Simulation summary

Q: What does HSE06@PBE give for ordered WS<sub>1.5</sub>Se<sub>0.5</sub> (Cm)?
A: The theoretical E<sub>g</sub> is 1.33 eV.

Q: What does PBE give for bromine substituting for tellurium (Br<sub>Te</sub>) in wurtzite magnesium telluride (-0.5% biaxial strain in the (0001) plane, 1/18 doping)?
A: The energy of substitution is 0.94 eV.

Task: estimate the PBEsol result for BaNiS<sub>2</sub> (P4/nmm).
Answer: lattice constant a 4.339 Å and c-axis lattice parameter 8.760 Å
As measured, it has a = 4.44, c = 8.897 Å (tetragonal layered, edge-sharing NiS5 pyramids, single crystal, single-crystal x-ray diffraction).

Q: What does RPBE give for a sheet of alpha-GeSe (Pnma) (1 layer)?
A: The electron affinity χ is 3.26 eV.
As measured, GeSe (Pnma) has an electron affinity of 4.27 eV (ionisation energy less the band gap).

Task: estimate the AM05 result for rock salt yttrium phosphide.
Answer: bulk modulus B<sub>0</sub> 90 GPa

Q: What does PET-MAD-S 1.6 (machine-learned potential) give for ordered PbTe<sub>0.5</sub>S<sub>0.5</sub> (P4/mmm)?
A: The frequency of the highest optical mode at Γ in the computed cell is 90.02 cm-1.

Task: estimate the PBE result for ordered Ge<sub>0.25</sub>Si<sub>0.75</sub> (Cmcm).
Answer: ΔH<sub>f</sub> 0.02 eV/atom

Q: What does MACE-MPA-0 (machine-learned potential) give for neutral carbon in an interstitial position (C<sub>i</sub>) in hexagonal pentatantalum trisilicide (32-atom supercell, Ta-rich conditions)?
A: The E<sub>form</sub> is -1.71 eV.

Task: estimate the LDA result for Al4SnSiO10 (Amm2).
Answer: formation energy referenced to the Cmcm phases of Al<sub>2</sub>SiO<sub>5</sub> and Al<sub>2</sub>SnO<sub>5</sub> 16.07 meV per atom

Task: estimate the PBE result for V<sub>2</sub>CoNiSiGe (I2<sub>1</sub>2<sub>1</sub>2<sub>1</sub>).
Answer: volume per atom 13.8 A^3/atom

Task: estimate the PBE result for a neutral vacancy on the oxygen sublattice (V<sub>O</sub>) (next to 4 Zn) in ordered Mg<sub>0.5</sub>Zn<sub>0.5</sub>O (P3m1) (supercell size: 32 atoms).
Answer: avg. 1NN radial relaxation around the defect (+ outward, − inward) -0.169 Å and maximum displacement of a host atom from its unrelaxed position 0.256 Å

Task: estimate the HSE03 result for lead substituting for gallium (Pb<sub>Ga</sub>) in ordered In<sub>0.25</sub>Ga<sub>0.25</sub>Al<sub>0.5</sub>N (P-42m) (1 out of 4) (remark: doubtful: the moment doesn't fit the electron count, so bands are partly filled on this k-mesh).
Answer: theoretical largest gap near E<sub>F</sub> 1.410 eV, theoretical gap between the highest occupied and lowest unoccupied levels 0.000 eV, net μ<sub>spin</sub> per cell 0.750 Bohr magnetons and largest atomic spin magnetic moment 0.119 Bohr magnetons

Q: What does PBE give for the (110) surface of B2 CoFe (Pm-3m) (8.0 Å film)?
A: The magnetic moment per atom is 2.27 μ_B/atom.

Task: estimate the MEAM (force field) result for the (111) surface of CuNi3 (Pm-3m) (8.1 Å film).
Answer: γ<sub>surf</sub> 1.45 J/m2

Task: estimate the MACE-MPA-0+D3(BJ) (machine-learned potential) result for arsenic substituting for sulfur (As<sub>S</sub>) (next to 3 In) in ordered In<sub>0.5</sub>Ga<sub>0.5</sub>S<sub>0.5</sub>Se<sub>0.5</sub> (P3m1) (1 out of 8).
Answer: energy of substitution 1.80 eV

Task: estimate the PBE+D3 result for ordered Mg<sub>2</sub>Sn<sub>0.5</sub>Si<sub>0.5</sub>O<sub>4</sub> (F-43m).
Answer: ΔH<sub>f</sub> -2.56 eV/atom